Calculated properties

Al₂NP (#156), Hg substituting for Al (3-fold site), -0.5% biaxial strain in the (0001) plane (indexed on the ordered cell), 1 in 18; mBJ; computed widest gap near the Fermi level 0.378 eV; computed gap between filled and empty levels 0.000 eV
wollastonite (CaO₃Si) (#2); HSE06@PBE; computed widest gap near the Fermi level 6.656 eV; computed gap between filled and empty levels 6.656 eV
LaN₃O₆ (#160), C substituting for N, x_C = 16.7%; HSE06; computed widest gap near the Fermi level 2.872 eV; computed gap between filled and empty levels 2.872 eV; net spin moment of the cell 1 μB; largest spin moment on one atom 0.175 μB
4H-CSi, neutral interstitial C, periodic cell with 72 atoms; r2SCAN; computed widest gap near the Fermi level 0.870 eV; computed gap between filled and empty levels 0.575 eV [experiment: undoped CSi (4H, P63mc): band gap = 3.25 eV (298 K)]
AlSb₂Sc (#160); HSEsol; computed widest gap near the Fermi level 1.530 eV; computed gap between filled and empty levels 1.530 eV
ordered W₀.₅Mo₀.₅S₁.₅Se₀.₅ (#156); PBE+D3(BJ); computed widest gap near the Fermi level 0.760 eV; computed gap between filled and empty levels 0.760 eV
NaSbTe₂ (#166), neutral interstitial Te, periodic cell with 28 atoms; vdW-DF-C09; computed widest gap near the Fermi level 0.680 eV; computed gap between filled and empty levels 0.680 eV [experiment: undoped NaSbTe2 (alloy, Fm-3m): band gap = 0.47 eV]
wurtzite MgTe, P substituting for Te, 1/18 substitution; PBEsol; computed widest gap near the Fermi level 2.353 eV; computed gap between filled and empty levels 0.000 eV [experiment: undoped MgTe (β, wurtzite, P63mc): band gap = 3.49 eV (direct)]